Calculated properties

When Ba5Sb2OTe [P4/mmm] is calculated with DFT-PBEsol, the orientationally averaged effective hole mass (harmonic average) is 0.200 m_e, the VRH shear modulus G is 19.78 GPa, the polycrystalline Young's modulus (Hill) is 50.09 GPa, the C11 is 70.84 GPa and the C12 is 21.42 GPa.
When hexagonal indium lead carbide (In2PbC) [#194] is calculated with DFT (r2SCAN), the theoretical band-gap energy is 0.00 eV.
We ran rigid-ion Morse (force field) on orthorhombic strontium tin oxide (Sr3Sn2O7) [#63] and found that its volume is 14.4 Å^3/atom. Measurements on it find a volume of 14.12 Å³/atom (diffraction).
We ran SevenNet-0 (machine-learned potential) on monoclinic magnesium zirconium titanium nitride (Mg2ZrTiN4) [#10] (remark: without LO-TO splitting) and found that its highest Γ-point phonon frequency is 637 cm-1.
We ran r2SCAN+rVV10 on monoclinic molybdenum arsenide (Mo2As3) [#12] and found that its N(E) within ~0.2 eV of EF is 0.377 states/eV per atom.
When C4H5N3O5 [P-1] is calculated with rVV10, the volume is 9.5 Å^3/atom. Experiment gives it a volume of 9.84 Å³/atom (170 K, diffraction).
We ran PET-MAD-S 1.6 (machine-learned potential) on monoclinic Cd6STeSe4 [#12] and found that its volume is 23.4 Å^3/atom.
We ran hybrid DFT (HSE06) on monoclinic calcium niobium vanadium oxide (CaNbVO6) [#8] and found that its theoretical lowest direct band-gap energy E_dir is 4.085 eV and its median optical transition energy is 8.129 eV.
We ran optB88-vdW on Cs4CrS4 [I-42m] and found that its magnetic moment is 0.22 μ_B/atom.
We ran rev-vdW-DF2 on Sn2SeTe [Pmn21] (+0.8% uniaxial strain along [100]) and found that its conduction-band effective mass is 0.19 m_e.
When monoclinic tantalum hafnium chromium nitride (Ta2Hf3CrN6) [#12] is calculated with BEEF-vdW, the volume is 11.2 Å^3/atom.
We ran hybrid DFT (HSE06) on 15R-carborundum (+0.75% shear strain between [11-20] and [1-100]) and found that its theoretical band-gap energy is 2.81 eV. In experiments on unstrained SiC (15R, R3m), the band gap is 3.02 eV (0 K, indirect).
We ran rVV10 on NbW2MoS8 [P3m1] (+2.4% uniaxial strain along [1-100]) and found that its N(E) within ~0.4 eV of EF is 0.209 states/eV per atom, its strain energy per atom is 5.999 meV atom⁻¹ and its longitudinal stress in uniaxial tension (+) or compression (−) is 4.227 GPa.
When CrN [I4/mmm] (-3% uniaxial strain along [100], other dimensions held) is calculated with DFT (LDA), the N(E) within ~0.4 eV of EF is 0.792 states/eV per atom and the maximum site-projected spin moment is 1.889 μ_B. Experiment gives unstrained CrN (phase not stated) an ordered moment of 2.4 μB (for Cr, 77 K).
We ran optPBE-vdW on AgSc3As2Te2 [P-4m2] and found that its theoretical lowest direct band-gap energy E_dir is 0.977 eV.
When tetragonal intermetallic CaAgGa3 [#119] is calculated with PET-MAD-S 1.6 (machine-learned potential), the bulk modulus K is 63 GPa.
When rhombohedral hafnium titanium selenide (Hf3TiSe8) [#166] (on the lattice of Hf3TiS8) is calculated with BEEF-vdW, the theoretical band-gap energy is 0.00 eV.
When chalcopyrite silver thioaluminate [#122] (at 1 GPa) is calculated with DFT (r2SCAN), the volume is 20.9 Å^3/atom. Experiment gives AgAlS2 (I-42d) at ambient pressure a volume of 20.80 Å³/atom (diffraction).
We ran MACE-MPA-0 (machine-learned potential) on rhombohedral intermetallic Ta3Nb5 [#155] and found that its lowest q = 0 optical phonon frequency ν_opt (minus sign if imaginary) is 78.35 cm-1.
When C12H14MnN4O14 [P-1] (at 0.5 GPa) is calculated with rVV10, the maximum site-projected spin moment is 3.595 μ_B.
We ran DFT-PBEsol on rhombohedral intermetallic BaMgAgGa [#160] and found that its N(E) within ~0.2 eV of EF is 0.637 states/eV per atom and its average electron speed at the Fermi level is 3.493 10⁵ m/s.
When K2BaSiSe4 [I-42m] is calculated with DFT-PBEsol, the volume is 32.5 Å^3/atom.
When rhombohedral SnGeSc4Se8 [#160] is calculated with PET-MAD-S 1.6 (machine-learned potential), the formation energy is -1.40 eV/atom.
When rhombohedral Ga4Al2N3AsP2 [#146] (+1.6% biaxial strain in the (0001) plane) is calculated with DFT-PBEsol, the N(E) within ~0.4 eV of EF is 0.085 states/eV per atom, the strain energy per atom is 5.518 meV atom⁻¹ and the average of the two in-plane principal stresses (tension taken as positive) is 3.495 GPa.